DFT results

DFT-PBEsol predicts that O5 Ta2(010) surface (Cmmm) (6.5 Å slab) has an ionization energy of 5.64 eV.
HSE03 predicts that Mn1 Na5 O4 (Pmn2$_{1}$) has a calculated E$_{LUMO}$ − E$_{HOMO}$ of 2.510 eV and a maximum local spin moment of 3.622 μ_B.
DFT-PBEsol predicts that Al3 N2 P2 Y1 (Cm) has a mean atomic volume of 16.2 A^3/atom.
DFT-PBEsol gives hcp Co(0001) surface (P6$_{3}$/mmc) (15.8 Å slab) an average nearest-neighbor distance of 2.406 Å, a height difference between the highest and lowest nuclei in the film of 13.80 Å and a shortest interatomic contact of 2.390 Å.
DFT-PBEsol gives a P$_{C}$ center in rock-salt TiC (1 out of 16) a N(E) within ~0.4 eV of E$_{F}$ of 0.188 states/eV per atom.
DFT-PBEsol predicts that Ga1 Mn1 (P2$_{1}$3) has a total magnetic moment per atom of 1.00 Bohr magnetons per atom.
rev-vdW-DF2 gives an ultrathin sheet of theophrastite (H$_{2}$NiO$_{2}$) (2-layer) an average electron effective mass of 0.76 mₑ.
r2SCAN+D3(BJ) gives a Te$_{i}$ (q = 0) center in Hf1 Pt1 Se2 Te2 (P3m1) (24-atom supercell) a N(E) within ~0.4 eV of E$_{F}$ of 0.309 states/eV per atom.
DFT-PBE gives a P$_{Al}$ (q = 0) center (site 1 of 2) in ordered Al$_{0.5}$Ga$_{0.5}$P (P-4m2) (24-atom supercell) a calculated E$_{LUMO}$ − E$_{HOMO}$ of 0.000 eV.
DFT-PBEsol gives the (100) surface of KLaHf2O6 (I-42m) (11.4 Å film) an ionization energy of 5.95 eV.
DFT-PBEsol gives a B$_{i}$ (q = 0) center in Al6 Fe1 (Cmcm) (28-atom supercell) a N(E) within ~0.4 eV of E$_{F}$ of 0.374 states/eV per atom.
revPBE+SOC gives Ag1 Au1 Cu2 Pd2 Sn2 (Pm) a N(E) within ~0.4 eV of E$_{F}$ of 0.369 states/eV per atom.
PBE+D3 predicts that an O$_{F}$ center in wurtzite H$_{4}$NF (with 25% oxygen) has a total spin magnetic moment of the cell of 1 μ_B and a maximum local spin moment of 0.452 μ_B.
WC predicts that In2 Pd1(010) surface (I4/mmm) (9.1 Å slab) (remark: doubtful: it includes the strain energy of another functional's geometry) has a γ$_{surf}$ of 0.81 J/m^2.
DFT-PBE predicts that Ga4 Ge1 S8(110) surface (C2/m) (3.5 Å slab) (remark: doubtful: the cells may differ in a second way, such as a distortion that only some of them made, so their differences needn't come from the stated change) has an ionization energy of 6.36 eV.
rev-vdW-DF2 gives Sc2 Se1 Te2 (R-3m) (remark: doubtful: the gap is so narrow that the bands may be crossed or inverted) a calculated direct band gap of 0.868 eV.
vdW-DF gives a neutral Si vacancy in stishovite (SiO2) (P42/mnm) (under +1.2% of biaxial strain in the (001) plane, 24-atom cell, Si-rich) (remark: doubtful: it includes the strain energy of another functional's geometry) a formation enthalpy of 12.64 eV.
DFT (r2SCAN) gives the (001) surface of rock-salt InN (Fm-3m) (9.3 Å film) (remark: doubtful: it includes the strain energy of another functional's geometry) a γ$_{surf}$ of 0.98 J/m^2.
DFT (r2SCAN) gives a Si$_{Ga}$ center (site 2 of 5) in Al1 Ga5 N6 (Cm) (1 out of 20) a substitution energy E$_{sub}$ of 0.47 eV.
DFT (LDA) predicts that hexagonal LaCl$_{3}$(0001) surface (P6$_{3}$/m) (10.8 Å slab) has a γ$_{surf}$ of 0.53 J/m^2.
MACE-MPA-0 (machine-learned potential) gives Au2 Cu1 Mn3 Sn2 (Amm2) an arithmetic mean of the Voigt and Reuss shear moduli of 25.13 GPa, an E$_{Hill}$ of 68.31 GPa, a highest Γ-point phonon frequency of the simulation cell of 177.1 cm-1, a Poisson's ratio (Voigt–Reuss–Hill average) of 0.359, an aggregate compressional wave velocity V$_{P}$ of 3.288 km s⁻¹ and a transverse elastic wave velocity in the polycrystal of 1.543 km s⁻¹.
BLYP gives zinc-blende GaN a mean atomic volume of 12.3 A^3/atom. As measured, GaN (P63mc) has a volume of 11.52 Å³/atom (diffraction).
DFT-PBEsol predicts that In4Te3 (R-3m) has a N(E) within ~0.4 eV of E$_{F}$ of 0.419 states/eV per atom.
revPBE predicts that NbTiO4 (Cmmm) (remark: doubtful: the average over energy may be far from the value at the Fermi level itself, and can even change the other way) has a N(E) within ~0.4 eV of E$_{F}$ of 0.463 states/eV per atom.